BN [No. 216]; LAK; V/N 6.0 Å³/atom; vs experiment: volume = 5.91 Å³/atom (diffraction)
Sm3Fe2Ge7 [Cmmm]; PBE; V/N 19.2 Å³/atom
Na2CuF4 [No. 14], +1.5% isotropic strain within the (100) plane; PET-OMat-S (machine-learned potential); V/N 13.1 Å³/atom; vs experiment: unstrained Na2CuF4 (P21/c): volume = 12.26 Å³/atom (diffraction)
ordered AlAs0.5Sb0.5 [No. 160]; PBE+D3(BJ); V/N 25.9 Å³/atom
HfZrV2Si4 [No. 25], at a pressure of 5 GPa; PBEsol; V/N 14.8 Å³/atom
BaSrRu2O6 [No. 38], +1.5% isotropic strain within the (100) plane; PBE; V/N 13.3 Å³/atom
ZrRuSiN [No. 160]; r²SCAN; V/N 14.4 Å³/atom
VCr2GaO6 [No. 5]; PBE+U; V/N 10.3 Å³/atom
TiPt3Si3Ge [No. 6], uniaxially strained by +1% along [010]; PBEsol; V/N 15.4 Å³/atom
ZrTaSi2 [No. 166]; LDA; V/N 17.4 Å³/atom
Nb3AsP2 [Cm], Cm order with 50% unlike pairs; PBE; V/N 16.7 Å³/atom
NaFeF3 [No. 63], +1.5% isotropic strain within the (010) plane; MACE-MPA-0 (machine-learned potential); V/N 13.0 Å³/atom; vs experiment: unstrained NaFeF3 (Cmcm): volume = 11.95 Å³/atom (300 K, diffraction)